Task: estimate the MACE-MPA-0+D3(BJ) (machine-learned potential) result for YLuTa2N4O2 [Fmm2].
Answer: volume 12.2 Å³ per atom

Q: What does MS2 give for Ag₂Al [Pmmn] (ε_biax = -1.5% in the (001) plane)?
A: The theoretical band gap is 0.00 eV.

Task: estimate the PET-MAD-S 1.6 (machine-learned potential) result for Ta₅Ga₃ [I4/mcm] (ε_biax = +0.8% in the (110) plane).
Answer: volume 16.8 Å³ per atom

As measured, unstrained Ag3PS4 (Pmn21) has a band gap of 2.43 eV (powder, diffuse reflectance).
Task: estimate the evGW@r2SCAN result for Ag₃PS₄ [I-42m] (biaxially strained by -3% in the (001) plane, cell otherwise fixed).
Answer: theoretical band gap 2.49 eV

Q: What does r2SCAN give for RuNi₂Cu₅ [C2/m]?
A: The spin polarisation near the Fermi level is -27.66 % and the largest spin moment on one atom is 1.528 μB.

Q: What does PBEsol give for BSb [P4₂/mnm] (+3.6% shear deformation between [110] and [001])?
A: The mean electron mass is 0.36 electron masses.

Task: estimate the PET-OMat-S (machine-learned potential) result for MoNi₃Cu₄ [P-4m2].
Answer: bulk modulus 175 GPa

Task: estimate the r2SCAN result for Ca₂MgRh₂ [Immm].
Answer: lowest optical phonon at the zone centre (negative if imaginary) 76.77 cm⁻¹